Simulation summary

Task: estimate the HSE06 hybrid DFT result for CaFeOS (space group P21, #4).
Answer: volume 17.9 A^3/atom
As measured, CaFeOS (P63mc) has a volume of 17.29 Å³/atom (293 K, diffraction).

Q: What does PET-MAD-S 1.6 (machine-learned potential) give for ordered Lu2Se2.5S0.5 (space group P-1, #2)?
A: The K_0 is 51 GPa.

Task: estimate the GAM result for intermetallic TiAlRu2 (space group C2/m, #12).
Answer: DOS near E_F (about ±0.4 eV) 0.689 states/eV per atom

Q: What does DFT (PBEsol) give for ordered KBa0.5Sr0.5I3 (space group R3, #146) (-1.5% (0001) biaxial strain, out-of-plane dimension fixed) (remark: without LO-TO splitting)?
A: The ω_max(Γ) is 125 cm⁻¹.

Task: estimate the HSE06 hybrid DFT result for MgZn3Hg2S5Se (space group Cm, #8).
Answer: a-axis lattice constant 17.59 Å, cell length b 3.990 Å, unit-cell parameter c 8.003 Å, density 5.230 g/cc, mean nearest-neighbour (NN) spacing 2.418 Å and lattice angle β of the conventional cell 103.3 degrees

Task: estimate the MACE-MPA-0 (machine-learned potential) result for Rb2GeClBr3 (space group Immm, #71).
Answer: lowest optical-branch frequency at the BZ center (negative for an imaginary mode) -124.2 cm⁻¹

Q: What does TM give for Fr2CuAgTiSe4 (space group C222, #21)?
A: The calculated lowest direct bandgap is 1.763 eV.

Q: What does DFT-LDA give for Nb5Mo3 (space group P4/mmm) (+2% biaxial strain in the (100) plane, other dimensions held)?
A: The DOS near E_F (about ±0.2 eV) is 0.840 states/eV per atom.

Q: What does r²SCAN+D3(BJ) give for ordered MgVI0.5Br3.5 (space group Cm, #8) (remark: not the ground state)?
A: The enthalpy of formation is -1.62 eV per atom.

Task: estimate the DFT (PBEsol) result for Ag3PSe4 (space group P-43m) (remark: without LO-TO splitting).
Answer: ω_max(Γ) 347 cm⁻¹

Task: estimate the DFT (PBEsol) result for AgMgZn4 (space group P-6).
Answer: DOS near E_F (about ±0.4 eV) 0.220 states/eV per atom and maximum zone-centre vibrational frequency of the computational cell 253.0 cm⁻¹

Task: estimate the DFT (PBEsol) result for GaAl5As6 (space group C222).
Answer: transverse acoustic velocity v_T in polycrystalline form 3.176 km/s and Debye temperature from elastic wave velocities 370.4 K

Q: What does r2SCAN meta-GGA give for ordered Mg0.75Hg0.25Se (space group R-3m, #166) (remark: without LO-TO splitting)?
A: The ω_max(Γ) is 317 cm⁻¹.

Q: What does MACE-MPA-0 (machine-learned potential) give for ordered Rb0.5Na0.5AgTe (space group P-3m1, #164)?
A: The volume is 30.5 A^3/atom.

Q: What does DFT (PBEsol) give for NaAgCdSnS4 (space group I-4) (remark: doubtful)?
A: The direction-averaged optical dielectric constant is 6.329 and the n_avg (long-wavelength limit, mean over directions) is 2.516.

Q: What does DFT (PBEsol) give for intermetallic MnCoZn4 (space group P4/mmm, #123)?
A: The C13 is 116.9 GPa, the C33 is 130.4 GPa, the C44 is 95.00 GPa, the largest single-site spin moment (m_max) is 2.646 μB, the Voigt-Reuss-Hill Poisson ratio ν_VRH is 0.319 and the longitudinal wave velocity of the polycrystalline aggregate is 4.861 km/s.

Task: estimate the r2SCAN meta-GGA result for CsYIn2I4Br2 (space group P1) (-1% uniaxial strain along [001]) (remark: doubtful: the differences between the cells may be largely numerical noise or rounding).
Answer: strain energy 0.142 meV atom⁻¹

Q: What does DFT (PBEsol) give for the potassium mercury indium selenide KHg2InSe4 (space group I222, #23)?
A: The reciprocal of the direction-averaged inverse hole effective mass is 1.197 m0, the Hill-averaged shear modulus G_H is 9.19 GPa, the VRH Young's modulus is 23.80 GPa, the Voigt-Reuss-Hill Poisson ratio ν_VRH is 0.296 and the longitudinal wave velocity of the polycrystalline aggregate is 2.295 km/s.

Task: estimate the OFR2 result for intermetallic Mo3Ni2 (space group C2/m, #12) (in the unit cell of Fe3Ni2).
Answer: DOS near E_F (about ±0.2 eV) 0.401 states/eV per atom

Task: estimate the B1WC result for ordered AlP0.5Sb0.5 (space group R3m, #160) (pressure: 3 GPa).
Answer: calculated lowest direct bandgap 1.435 eV

Q: What does HSE06 hybrid DFT give for ordered Ta0.5Nb0.5Bi (space group Pmm2, #25)?
A: The volume is 22.5 A^3/atom.

Task: estimate the r2SCAN meta-GGA result for Sc2SeO (space group R-3m, #166).
Answer: density 5.006 g/cc, mean nearest-neighbour (NN) spacing 2.395 Å and average bond length from O to its 6 closest atoms 2.287 Å

Task: estimate the HSE06 hybrid DFT result for Li3Cl2At (space group Imm2, #44).
Answer: calculated lowest direct bandgap 4.219 eV, Hill-averaged shear modulus G_H 7.82 GPa, VRH Young's modulus 20.79 GPa, Voigt-Reuss-Hill Poisson ratio ν_VRH 0.330, longitudinal wave velocity of the polycrystalline aggregate 3.035 km/s and transverse acoustic velocity v_T in polycrystalline form 1.530 km/s

Task: estimate the r2SCAN meta-GGA result for Bi2In2S5O (space group P1, #1).
Answer: longest O bond length in the first coordination shell 2.302 Å

Task: estimate the sX-LDA result for GaAl2As2Sb (space group P3m1).
Answer: calculated E_gap 0.62 eV

Task: estimate the DFT (PBEsol) result for the scandium titanium tantalum oxide ScTi2TaO8 (space group I-4m2, #119).
Answer: static relative permittivity 34.7

Task: estimate the r²SCAN+D3(BJ) result for the strontium zinc oxide Sr2ZnO3 (space group Pnma, #62) (remark: doubtful: it includes the strain energy of another functional's geometry).
Answer: enthalpy of formation -2.59 eV per atom

Q: What does vdW-DF3-opt1 give for Cu2HgSnSe2STe (space group Cm)?
A: The DOS near E_F (about ±0.4 eV) is 0.170 states/eV per atom.

Q: What does DFT-LDA give for intermetallic HfPdAl2 (space group P4/mmm, #123) (in the unit cell of HfPdGa2)?
A: The DOS near E_F (about ±0.2 eV) is 0.417 states/eV per atom and the average electron speed at the Fermi level is 6.095 10⁵ m/s.

Q: What does DFT (PBEsol) give for CsIn2 (space group Imma)?
A: The enthalpy of formation is -0.12 eV per atom.

Q: What does DFT (PBEsol) give for the zirconium molybdenum silicide ZrMoSi (space group P-62m, #189)?
A: The enthalpy of formation is -0.69 eV per atom.

Task: estimate the MS0 result for the potassium silver bromide K3AgBr2 (space group I4/mmm, #139).
Answer: volume 38.6 A^3/atom